Calculated properties

Crystal; Symmetry; System; Method; Remark; Computed E_gap [eV]; measured
CoB; P-6m2; on the lattice of RuB; PBEsol+DMFT; -; 0.0; unstrained CoB (Pnma): band gap = 0 eV (a metal, no gap)
hexagonal magnesium nitride; P63/mmc, No. 194; +2% biaxial strain in the (0001) plane; DFT-HSE06; -; 2.4; unstrained Mg3N2 (Ia-3): band gap = 2.8 eV
cubic BiAlBa2O6; Fm-3m, No. 225; -; revM06; -; 3.3; -
cubic AlIrTaLi; F-43m, No. 216; at 12 GPa; DFT-PBEsol; -; 0.3; -
Al3N2P; P3m1; +3% shear strain between [0001] and [11-20]; HISS; doubtful; 0.4; -
triclinic PdSe2I6; P-1, No. 2; at 4 GPa; HSE06+D3; -; 1.2; -
monoclinic AuAsO4; C2/c, No. 15; -; DFT (LDA); -; 2.0; -
infinite-layer CuSrO2; -; -; HISS; -; 0.0; CuSrO2 (phase not stated): optical gap = 1.8 eV (charge-transfer gap)
2H-SiGe; -; at 2 GPa; GFN1-xTB (tight binding); -; 0.4; Si0.5Ge0.5 (alloy, amorphous): optical gap = 1.45 eV (film, hydrogenated a-Si,Ge:H, about 50 at.% Ge, glow discharge, Tauc plot)
tetragonal NiMoSi2; P4/nmm, No. 129; -; r2SCAN+SOC; -; 0.0; -
rhombohedral RhHgF6; R-3, No. 148; -; DFT-HSE06; -; 2.0; -
orthorhombic Rh2SnCu9; Immm, No. 71; -; optB86b-vdW; -; 0.0; -
NbWTe4; Cm; -; rev-vdW-DF2; -; 0.0; -
BSi2As; I-42d; +0.75% biaxial strain in the (001) plane; DFT (LDA); -; 0.0; -
orthorhombic Zr2SnBaO6; Imm2, No. 44; -; HLE16; -; 2.7; -
monoclinic SnGe3SeTe3; Pm, No. 6; -1.5% biaxial strain in the (001) plane, other dimensions held; r2SCAN+rVV10; doubtful: the gap is so narrow that the bands may be crossed or inverted; 0.1; -
trigonal HgPb2SSe2; P3m1, No. 156; -; HISS+SOC; -; 1.2; -
cubic InAgCdCa; F-43m, No. 216; -; MS1; -; 0.0; -
rhombohedral zinc oxide; R3m, No. 160; -; TASK; -; 2.1; ZnO (P63mc): band gap = 3.44 eV (0 K)
tetragonal In2Zn; I4/mcm, No. 140; on the lattice of AgIn2; DFT-HSE06; -; 0.0; -
NbOsSb; F-43m; -; DFT-HSE06; -; 1.0; -
Hf2PtS6; P-3m1; -1% uniaxial strain along [11-20]; HSE06+D3; -; 1.5; -
MgCd3S4; Pmm2; -; DFT-HSE06; -; 2.6; -
trigonal Cu2La6SiGeSe14; P3, No. 143; -3.6% uniaxial strain along [1-100]; DFT-r2SCAN; -; 1.7; -